Within HSE06, orthorhombic Fe₄CoNi₂ (Fmm2) (+1% (001) biaxial strain) is found to have a magnetic moment of 2.14 μB/atom.
Within PET-OMat-S (machine-learned potential), C4H14I2CoN2O6 (P21/c) (remark: without LO-TO splitting) is found to have a highest zone-center phonon of 3534 cm-1.
Within LAK, tetragonal CaHf₂Pt₃ (P4/mmm) is found to have a density of states within about 0.2 eV of the Fermi level of 0.520 states/eV per atom.
Within HSE06, orthorhombic NbCu₂ (Immm) is found to have a volume of 13.8 Å³/atom.
Within rVV10, triclinic C₁₂H₁₀Br₂ZnN₂O₄ (P1̄) is found to have a formation energy of -0.46 eV/atom.
Within r²SCAN, orthorhombic Ti₂Pt₃ (Cmcm) (uniaxial [001] strain of +2.4%) is found to have a volume of 15.8 Å³/atom.
Within HSE06, tetragonal MgMoO₄ (I4₁/a) is found to have a calculated smallest direct gap of 3.917 eV. Experiment gives MgMoO4 (C2/m) a band gap of 4.97 eV (single crystal, optical absorption edge).
orthorhombic Sc₆Cu₄AlIn (Pmmm) was studied in r²SCAN, where its density of states within about 0.4 eV of the Fermi level equals 0.685 states/eV per atom and its energy relative to the I4/mmm order equals -1.630 meV/atom.
tetragonal Ba₂CuInO₃S (P4/nmm) (+4.5% shear deformation between [110] and [001]) was studied in MN15 (remark: doubtful: the cells may differ in a second way, such as a distortion that only some of them made, so their differences needn't come from the stated change), where its calculated smallest direct gap equals 3.365 eV.
Within HSE03, monoclinic HgPbSSe (P2/m) is found to have a calculated smallest direct gap of 1.984 eV.
Within LDA, monoclinic Li₂HgSiS₃Se (Cm) is found to have a calculated smallest direct gap of 1.767 eV.
Within PBEsol, rhombohedral Mg₂Ir₃Ga (R3̄m) is found to have a bulk modulus of 178 GPa.